First-principles data

When cubic Fe₄HfSb in F-43m, No. 216 is calculated with DFT-r2SCAN, the volume per atom is 14.5 A^3/atom.
We ran DFT-r2SCAN on Tl2Bi5O12 in P-1 and found that its volume per atom is 15.0 A^3/atom.
When Rb3LiS2 in P21/m is calculated with DFT-r2SCAN, the volume per atom is 30.7 A^3/atom.
We ran DFT-r2SCAN on SrAcVTcO6 in C2/m and found that its volume per atom is 12.5 A^3/atom.
When hexagonal Sn₂MnLu₆ in P-62m, No. 189 is calculated with DFT-r2SCAN, the volume per atom is 26.0 A^3/atom.
We ran DFT-HSE06 on monoclinic YNaTeSe in P2₁/m, No. 11 and found that its volume per atom is 28.5 A^3/atom.
When tetragonal ReBaRaO₄ in P4/nmm, No. 129 is calculated with DFT-r2SCAN, the volume per atom is 16.0 A^3/atom.
We ran DFT-HSE06 on γ-TeO₂ and found that its volume per atom is 16.5 A^3/atom. As measured, it has a volume of 15.23 Å³/atom (diffraction).
When rhombohedral Cu₂GeSe₃ in R3, No. 146 is calculated with DFT-r2SCAN, the volume per atom is 21.8 A^3/atom. When Cu2GeSe3 (Cc) is measured, the volume is 21.48 Å³/atom (293 K, diffraction).
We ran DFT-r2SCAN on orthorhombic NiCu₂O₄ in Imma, No. 74 and found that its volume per atom is 9.7 A^3/atom.
When Ta3ReB4 in Immm is calculated with DFT-PBE, the volume per atom is 11.8 A^3/atom.
When ABW-type FeCsSiO₄ is calculated with r2SCAN+U, the volume per atom is 17.4 A^3/atom.